Computed values

[DFT (PBEsol)] HfNbO₄ (I4₁md): K_0 = 227 GPa
[r2SCAN+U] LiCrO₂ (C2/c): K_0 = 156 GPa [expt.: LiCrO2 (R-3m): bulk modulus = 161 GPa]
[r2SCAN+U] Ni₂VO₄ (I4₁/amd): K_0 = 199 GPa
[r2SCAN meta-GGA] AgAlI₄ (I4̄): K_0 = 8 GPa
[r2SCAN meta-GGA] MnFe₂NiGe₂ (P3̄m1): K_0 = 147 GPa
[r2SCAN meta-GGA] CuGa₃Cr₈Se₁₆ (P4̄m2): K_0 = 73 GPa
[r2SCAN meta-GGA] Bi₄O₇ (Cmcm): K_0 = 118 GPa [expt.: Bi4O7 (P-1): bulk modulus = 101 GPa (synchrotron powder XRD in a diamond anvil cell)]
[r2SCAN meta-GGA] AgGaGe₂As₄ (I4̄): K_0 = 66 GPa
[r2SCAN meta-GGA] Ni₃O₄ (Cmmm): K_0 = 168 GPa
[r2SCAN+rVV10] CO (Pnma): K_0 = 4 GPa [expt.: CO (P63/mmc): bulk modulus = 1.338 GPa (single crystal, 67.6 K, adiabatic)]
[r2SCAN meta-GGA] TiO2-OI (Pbca): K_0 = 234 GPa [expt.: TiO2 (rutile, P42/mnm): bulk modulus = 211 GPa]
[r2SCAN meta-GGA] CoSi₂P₄ (C2): K_0 = 110 GPa